First-principles data

wurtzite InAs by vdW-DF-C09 => mean atomic volume 28.9 Å3/atom [measured: InAs (F-43m): volume 27.79 Å³/atom (diffraction)]
SbCrN (P4/nmm) by MACE-MPA-0 (machine-learned potential) => mean atomic volume 15.7 Å3/atom